Simulation summary

Tersoff (force field) predicts that cubic ZnO [F-43m, No. 216] (uniaxial strain ε = +3% along [001]) has an energy relative to the unstrained structure of 4.254 meV/atom and a uniaxial stress (tension positive) of 4.106 GPa. BEEF-vdW predicts that cubic ZrRuNiMg [F-43m, No. 216] has a volume per atom of 16.0 Å^3/atom. r²SCAN gives Ga3B2As5 [R3m] (remark: without LO-TO splitting) a highest optical phonon frequency at Γ of 660 cm^-1. GLLB-SC gives monoclinic Ge<sub>2</sub>SSe<sub>3</sub> [Cm, No. 8] a theoretical E<sub>g</sub> (direct) of 2.479 eV. r²SCAN gives triclinic AgC<sub>2</sub>S<sub>2</sub>O<sub>6</sub>F<sub>6</sub> [P-1, No. 2] (remark: doubtful: it includes the strain energy of another functional's geometry) a ΔH<sub>f</sub> of -1.36 eV/atom. PET-MAD-S 1.6+D3(BJ) (machine-learned potential) predicts that monoclinic BiSbTe<sub>2</sub>S [P2/m, No. 10] has a volume per atom of 30.7 Å^3/atom. LDA gives face-centered cubic Ru a volume per atom of 13.1 Å^3/atom. Experiment gives Ru (P63/mmc) a volume of 13.57 Å³/atom (diffraction). r2SCAN+rVV10 predicts that cubic TaV<sub>3</sub>C<sub>4</sub> [Pm-3m, No. 221] has a theoretical bandgap energy of 0.00 eV. r²SCAN predicts that monoclinic AuInTe<sub>4</sub> [C2/m, No. 12] has a min. optical phonon freq. at Γ (imag. as negative) of -32.78 cm^-1. optB88-vdW gives tetragonal AgPt<sub>5</sub> [P4/mmm, No. 123] a ΔH<sub>f</sub> of 0.01 eV/atom. r²SCAN predicts that pyrochlore Lu<sub>2</sub>Sn<sub>2</sub>O<sub>7</sub> has a static dielectric constant of 20.9. r²SCAN predicts that cubic ZrWV<sub>4</sub> [F-43m, No. 216] has a theoretical bandgap energy of 0.00 eV.